Calculated properties

NaInMoF6 (P312) / r²SCAN (remark: doubtful: the cell isn't fully relaxed) / E_f: -2.6 eV/atom
rutile SnO2, +1.5% biaxial strain in the (100) plane / r²SCAN+rVV10 / average volume per atom: 12 Å³ per atom; vs observed: unstrained SnO2 (P42/mnm): volume = 11.97 Å³/atom (diffraction)